DFT-r2SCAN run on AlPO4 (Cmcm) finished: volume = 10 Å³/atom [measured: AlPO4 (P3121): volume = 12.89 Å³/atom (diffraction)]
PET-OMat-S (machine-learned potential) run on RbNaLi2Te2 (P4mm) finished: volume = 31 Å³/atom